First-principles data

SiGe(010) [Ama2, #40] (11.1 Å film, hydrogen-capped) was studied in r2SCAN, where its ionization potential equals 4.92 eV. YSeH(11-20) [P-6m2, #187] (5.7 Å film) was studied in HSE06@PBE, where its ionization potential equals 4.81 eV. The (010) surface of InAlN2 [Cm] (6.6 Å film) was studied in r2SCAN, where its ionization potential equals 5.50 eV. Within HSE06, SnSi₂Ge₃(010) [Cm, #8] (4.0 Å film, hydrogen-capped) is found to have an ionization potential of 5.39 eV. Within PBE, AlZnScO₄(11-20) [R3m, #160] (8.0 Å film) is found to have an ionization potential of 5.83 eV. Within PBE, cubic lanthanum oxyfluoride(110) [F-43m, #216] (8.2 Å film) is found to have an ionization potential of 4.91 eV. rocksalt sodium bromide(110) [Fm-3m, #225] (12.6 Å film) was studied in r2SCAN, where its ionization potential equals 6.26 eV. AlGaN₂(11-20) [P3m1, #156] (7.9 Å film) was studied in HSE06@PBE, where its ionization potential equals 6.59 eV. Within PBEsol, zincblende gallium phosphide(110) [F-43m, #216] (5.8 Å film) is found to have an ionization potential of 5.43 eV. As measured, it has an ionisation energy of 5.95 eV ((110) face). rutile hafnia(001) (11.2 Å film) was studied in LDA, where its ionization potential equals 5.80 eV. The (10-10) surface of wurtzite ZnS [P63mc] (6.6 Å film) was studied in optB86b-vdW, where its ionization potential equals 6.10 eV. Experiment gives ZnS (phase not stated) an ionisation energy of 7.5 eV (photothreshold). A two-dimensional (2D) nanosheet of In₄Te₂SeS [Pm, #6] (1 layer) was studied in r²SCAN+SOC, where its ionization potential equals 5.81 eV. tetragonal germania(001) (8.7 Å film) was studied in HSE06@PBE, where its ionization potential equals 8.47 eV. Within r2SCAN, AlB₃N₂P₂(010) [Cm, #8] (7.6 Å film) is found to have an ionization potential of 4.97 eV. Within PBE+D3(BJ), a sheet of Ga2TeSe [R3m] (3 layers) (remark: doubtful) is found to have an ionization potential of 4.44 eV. Within PBE, Al₄P₃As(11-20) [R3m, #160] (9.8 Å film) is found to have an ionization potential of 5.56 eV.